GeZr2O6 (Immm) | rigid-ion Morse (force field) | volume: 10.4 Å³ per atom
GaIn3P4 (R3m, #160) | PET-OMat-S (machine-learned potential) | lowest optical phonon at the zone centre (negative if imaginary): 45.33 cm⁻¹
Ge2ScSbTe5 (Cm, #8) | PBEsol | theoretical smallest direct gap: 0.383 eV
delafossite GaCuO2 (R-3m, #166) | PBEsol | bulk modulus: 168 GPa; vs experiment: bulk modulus 202 GPa (delafossite, powder)
Al2GaInP3As (Amm2, #38), Amm2-ordered, unlike-pair fraction 100% | PBE | density: 3.707 g/cm³ | mean distance to the nearest neighbour: 2.421 Å | lattice constant a: 8.039 Å | lattice constant b: 8.023 Å | lattice constant c: 11.29 Å
AlSc3O6 (R3, #146) | PBE | theoretical smallest direct gap: 4.471 eV
Al2Sc2Y3N7 (R3m, #160), -1.5% isotropic strain within the (0001) plane | PBE | energy relative to the unstrained cell: 7.376 meV/atom | mean in-plane stress, positive in tension: -6.596 GPa
GeSi7 (P-43m, #215) | r2SCAN | theoretical smallest direct gap: 0.590 eV
TiHfSi4 (Amm2, #38), uniaxial [100] strain of +0.75% | PBEsol | density of states within about 0.2 eV of the Fermi level: 0.234 states/eV per atom | energy relative to the unstrained cell: 0.554 meV/atom | uniaxial stress, positive in tension: 1.875 GPa
Al4CuPd (P4/mmm, #123) | PBE | volume: 17.1 Å³ per atom
antiperovskite Mn3AlN (Pm-3m) | SCAN | density of states within about 0.2 eV of the Fermi level: 0.507 states/eV per atom | spin polarisation near the Fermi level: -65.09 % | largest spin moment on one atom: 3.170 μB
AlIn2Sb3 (I-4m2, #119), +1% isotropic strain within the (001) plane | rev-vdW-DF2 | energy relative to the unstrained cell: 1.207 meV/atom | mean in-plane stress, positive in tension: 0.570 GPa
Na3K2Br5 (I4/mmm, #139) | PBEsol | lowest optical phonon at the zone centre (negative if imaginary): 28.94 cm⁻¹ | mean electronic relative permittivity: 2.789 | long-wavelength refractive index (mean over directions): 1.670 | birefringence (extraordinary less ordinary index): -0.006
Cr2AgLiO4 (P63/mmc, #194) | r2SCAN | magnetic moment: 0.75 μB per atom
Ti4S7Se (R3m, #160) | PBE | volume: 20.2 Å³ per atom
FeNi (P4/mmm, #123), +4.5% shear, axes [001] and [110] | PBE | magnetic moment: 1.55 μB per atom; vs experiment: unstrained Fe0.5Ni0.5 (alloy, Fm-3m): saturation moment per atom 1.69 μB (experimental value quoted from Swartzendruber et al.)
Zn2AgAu (Fm-3m, #225), +2.4% biaxial (001) strain at constant perpendicular cell length | SevenNet-l3i5 (machine-learned potential) | energy relative to the unstrained cell: 11.26 meV/atom | mean in-plane stress, positive in tension: 4.357 GPa
D022 Al3Ta | PBEsol | density of states within about 0.2 eV of the Fermi level: 0.157 states/eV per atom | mean Fermi velocity: 3.501 10⁵ m/s
Sr2HfTiO6 (Pmm2), +3% biaxial strain in the (001) plane, other dimensions held | SCAN | hole mass (harmonic mean over directions): 1.517 m_e
Zn4GeSiO8 (P3m1, #156) | rigid-ion Morse (force field) | lowest optical phonon at the zone centre (negative if imaginary): 48.53 cm⁻¹
Sn5C4Ge (R3m, #160) | PET-MAD-S 1.6 (machine-learned potential) | lowest optical phonon at the zone centre (negative if imaginary): 40.47 cm⁻¹
AgTi2 (I4/mmm, #139), +2% isotropic strain within the (001) plane | EAM (force field) | volume: 18.1 Å³ per atom
CdAg2Mg (Fm-3m, #225) | PBE | bulk modulus: 71 GPa
MoSeTe, sheet, +1.5% uniaxial strain in its plane, at right angles to a shortest lattice vector, other dimensions held | revPBE | electron effective mass: 0.57 electron masses